Simulation summary

[DFT-PBEsol] scandium aluminate (ScAlO3) in No. 155: mean electron effective mass = 1.79 m_e
[PBE+D3(BJ)] CdSn5O6 in No. 6: formation energy = -1.3 eV/atom
[DFT (r2SCAN)] Mo3WN2 in No. 44: lattice constant a = 4.203 Å, lattice constant b = 4.240 Å, lattice constant c = 8.173 Å, density = 11.39 g/cm³, mean distance to the nearest neighbour = 2.115 Å
[PBE+U] NiCuLiO2 in No. 62: lattice constant a = 5.784 Å, lattice constant b = 2.920 Å, lattice constant c = 12.42 Å
[DFT-PBE] Hf2Ge2PI in No. 99, at the lattice parameters of Hf2Si2PI: mean distance to the nearest neighbour = 2.691 Å, mean distance from the Ge site to its 8 nearest neighbours = 2.678 Å
[DFT-PBE] CuCr2Se4 in Fd-3m: density of states within about 0.4 eV of the Fermi level = 0.362 states/eV per atom, spin polarisation near the Fermi level = 63.82 %, largest spin moment on one atom = 2.840 μB; vs measured: ordered moment 2.64 μB (for Cr, by polarised neutron diffraction, on a single crystal)
[PET-OMat-S (machine-learned potential)] indium oxyfluoride (InOF) in No. 70: volume = 13 Å³/atom; vs measured: volume 12.48 Å³/atom (diffraction)
[hybrid DFT (HSE06)] Hf2ZrVO8 in Cmmm, -2.4% biaxial strain in the (001) plane: net magnetic moment = 0.1 μB/atom
[MACE-MPA-0 (machine-learned potential)] GaN in P63/mmc: formation energy = 0.0 eV/atom; vs measured: GaN (P63mc): formation enthalpy -160 kJ/mol (298 K, thermochemical tables)
[DFT-PBEsol] In2Al4N5P in P3m1, +0.5% biaxial strain in the (0001) plane: strain normal to the (0001) plane = -0.330 %
[DFT-PBEsol] indium nitride (InN) in No. 187: mean Fermi velocity = 4.094 10⁵ m/s, energy relative to the wurtzite structure = 535.6 meV/atom
[DFT-PBEsol] gold (Au): density of states within about 0.2 eV of the Fermi level = 0.284 states/eV per atom, mean Fermi velocity = 13.35 10⁵ m/s, shear modulus (Hill average) = 23.87 GPa, Young's modulus (Hill average) = 68.51 GPa, elastic constant C11 = 194.2 GPa, elastic constant C12 = 167.7 GPa; vs measured: shear modulus 27 GPa (polycrystal, pure, annealed), Young's modulus 80 GPa (fcc, 293 K), C11 186 GPa (single crystal, 298 K, adiabatic), C12 162 GPa (fcc)
[MACE-MPA-0 (machine-learned potential)] Mg2AgAu in No. 225: lowest optical phonon at the zone centre (negative if imaginary) = 71.59 cm⁻¹
[DFT (r2SCAN)] Sc2InGaO6 in R3, +3% uniaxial strain along [1-100], other dimensions held (remark: without LO-TO splitting): highest zone-center phonon frequency = 621 cm-1
[PET-OMAD-S+D3(BJ) (machine-learned potential)] ZnBaAsF in No. 129, -0.8% uniaxial strain parallel to [100]: energy relative to the unstrained cell = 0.376 meV/atom, uniaxial stress, positive in tension = -0.751 GPa
[SevenNet-0 (machine-learned potential)] Al2GaLuO6 in No. 146 (remark: without LO-TO splitting): highest zone-center phonon frequency = 677 cm-1